Simulation summary

Crystal	Space group	experiment	Functional	Remark	Result
trigonal CsNpPuCl6	P-31c	-	r²SCAN+U	-	Np spin moment magnitude (with SOC) 3.65 Bohr magnetons; Pu spin moment magnitude (with SOC) 5.24 Bohr magnetons; net spin moment μS from a spin-orbit calculation 9.74 μB per formula unit
trigonal Sn2GeI6	P-31m	-	r²SCAN+rVV10	-	average partial charge on tin by Bader partitioning 0.96 e; average partial charge on germanium by Bader partitioning 0.76 e; average partial charge on iodine by Bader partitioning -0.45 e
tetragonal ThRuSb2	P4/nmm	-	HSE06	-	calculated band gap including spin-orbit coupling 0.00 eV
orthorhombic Y3As2Se	Immm	-	r²SCAN	-	Re(ε) at 633 nm 7.8; ε2 at 633 nm 3.3
cubic Co4SnS8	F-43m	-	r²SCAN	-	K/G 2.03; compressional wave velocity 5.55 km s⁻¹; transverse sound velocity 3.03 km s⁻¹; mean sound velocity vm 3.38 km s⁻¹; Debye temperature 385 K; amorphous limit of the lattice thermal conductivity 0.95 W/mK
cubic ZrPdZnAl	F-43m	-	r²SCAN	-	shear modulus 35.5 GPa; Young modulus 98.1 GPa; transverse contraction ratio 0.38; theoretical density 7.34 g/cc; inverse volume compressibility 139 GPa; universal anisotropy index A^U 2.0
monoclinic Ni2FeSe4	C2/m	-	r²SCAN	-	shear modulus 34.7 GPa; Young modulus 89.2 GPa; transverse contraction ratio 0.28; theoretical density 6.50 g/cc; inverse volume compressibility 67.4 GPa; universal anisotropy index A^U 0.25
orthorhombic La2NiPdZn4	Amm2	-	r²SCAN	-	volume 19 Å³ per atom
hexagonal V3SnC2	P6_3/mmc	-	r²SCAN	-	calculated band gap including spin-orbit coupling 0.00 eV
CsRbNaBi	P63mc	-	r²SCAN+rVV10	-	hole effective mass in the ab plane 2.4 m_e; m*h,∥c 2.2 m_e
antiperovskite Sc3AlC	-	-	r²SCAN	-	Re(ε) at 633 nm 13; ε2 at 633 nm 11
triclinic KPdHCl6	P-1	-	r²SCAN+rVV10 shifted to the HSE06 gap	-	zero-frequency electronic refractive index 2.25; clamped-ion dielectric permittivity ε(∞) 5.06; index of refraction at 589 nm 2.69; long-wavelength Δn 0.275; birefringence Δn at 589 nm 0.514; lowest photon energy with direct absorption coefficient α_dir ≥ 1 μm⁻¹ 2.26 eV
Cs3RbH4	I4/mmm	-	r²SCAN with spin–orbit coupling	-	electronic band gap at the r2SCAN+SOC level 2.55 eV
C4H8AgN3S	P21/m	-	r²SCAN+rVV10 shifted to the HSE06 gap	-	zero-frequency electronic refractive index 1.79; clamped-ion dielectric permittivity ε(∞) 3.19; index of refraction at 589 nm 1.83; long-wavelength Δn 0.199; birefringence Δn at 589 nm 0.212; νd 26
tetragonal SrZn3Al4	P4/mmm	-	r²SCAN	-	imaginary part of the interband dielectric function at 0.5 eV 39; imaginary part of the interband dielectric function at 0.75 eV 32; imaginary part of the interband dielectric function at 1 eV 36; imaginary part of the interband dielectric function at 1.25 eV 22; imaginary part of the interband dielectric function at 1.5 eV 16; imaginary part of the interband dielectric function at 2 eV 29
orthorhombic Ba3Pt2Ga2	Immm	-	r²SCAN	-	imaginary part of the interband dielectric function at 0.5 eV 43; imaginary part of the interband dielectric function at 0.75 eV 27; imaginary part of the interband dielectric function at 1 eV 21; imaginary part of the interband dielectric function at 1.25 eV 22; imaginary part of the interband dielectric function at 1.5 eV 18; imaginary part of the interband dielectric function at 2 eV 11
orthorhombic ZnAl5	Cmmm	-	r²SCAN	-	elastic stiffness C44 47.0 GPa; elastic stiffness C55 43.3 GPa; elastic stiffness C66 46.5 GPa
AlSnIrO6	P-31c	-	HSE06	-	calculated Eg (direct) 1.00 eV
triclinic Sr17Ge6N14	P-1	-	r²SCAN shifted to the HSE06 gap	-	refractive index n at 42° from [100] (λ = 589 nm) 2.35; refractive index for 589 nm light polarised at an angle of 42° to the b-axis 2.56; RI at 589 nm (46° from the c axis) 3.08
Y6Mg5Ag	Cmmm	-	r²SCAN	-	Re(ε) at 633 nm -2.9; ε2 at 633 nm 17
cubic LiLaPdSn	F-43m	-	r²SCAN	-	ΔEf -0.8 eV/atom
La5C2Cl9	P-1	volume = 24.48 Å³/atom (diffraction)	r²SCAN	-	volume 25 Å³ per atom
Mg2Nb2O7	P-1	-	r²SCAN	-	mean Bader atomic volume of magnesium 4.9 Å³; mean Bader atomic volume of niobium 9.9 Å³; mean Bader atomic volume of oxygen 15.7 Å³
Hf2CuZn3	Fmmm	-	r²SCAN	-	reflectance at 450 nm 41 %; reflectance at 550 nm 50 %; reflectance at 633 nm 56 %; reflectance at 650 nm 57 %
monoclinic Ag3Au3Sn2	C2/m	-	r²SCAN	-	reflectance at 450 nm 68 %; reflectance at 550 nm 70 %; reflectance at 633 nm 69 %; reflectance at 650 nm 70 %
Ag2Ga5Al5	C2/m	-	r²SCAN	-	ħω_p 7.09 eV; root mean square (RMS) electron velocity on the Fermi surface 9.81 ×10⁵ m/s; interconnect figure of merit ρλ 10.3 ×10⁻¹⁶ Ω m²; minimum plasma energy ħω_p 5.48 eV; highest plasma frequency ωp in any direction 8.98 eV; ρλ product along the best axis 7.08 ×10⁻¹⁶ Ω m²
Mg2Al3MoS8	R-3m	-	r²SCAN	-	number of electrons in occupied 3p states per Al atom 1.7; number of electrons in occupied 4d states per Mo atom 4.8; normalized first moment of the occupied Mo 4d projected density of states about the VBM -1.93 eV; number of electrons in occupied 3p states per S atom 4.9; normalized first moment of the occupied S 3p projected density of states about the VBM -2.86 eV
orthorhombic ScPd	Pnma	ScPd (CsCl type, Pm-3m): Debye temperature = 310 K (calorimetric, extrapolated to 0 K)	r²SCAN	metallic, and in good metals electrons carry most of the heat	K/G 3.29; compressional wave velocity 4.72 km s⁻¹; transverse sound velocity 2.20 km s⁻¹; mean sound velocity vm 2.47 km s⁻¹; Debye temperature 278 K; amorphous limit of the lattice thermal conductivity 0.72 W/mK
γ-Ni2Zn11	-	-	r²SCAN	-	mean Bader atomic volume of nickel 12.8 Å³; mean Bader atomic volume of zinc 13.2 Å³
Mg6Ag5Zn	P2/m	-	r²SCAN	-	imaginary part of the interband dielectric function at 0.5 eV 47; imaginary part of the interband dielectric function at 0.75 eV 29; imaginary part of the interband dielectric function at 1 eV 16; imaginary part of the interband dielectric function at 1.25 eV 16; imaginary part of the interband dielectric function at 1.5 eV 21; imaginary part of the interband dielectric function at 2 eV 21
monoclinic Rb11O5Br	C2/m	-	r²SCAN+rVV10 shifted to the HSE06 gap	-	zero-frequency electronic refractive index 1.84; clamped-ion dielectric permittivity ε(∞) 3.40; index of refraction at 589 nm 2.16; long-wavelength Δn 0.254; birefringence Δn at 589 nm 0.625; lowest photon energy with direct absorption coefficient α_dir ≥ 1 μm⁻¹ 1.90 eV
monoclinic C7H11ClN2OS	C2	-	r²SCAN+rVV10	-	electron effective mass 20.00 m_e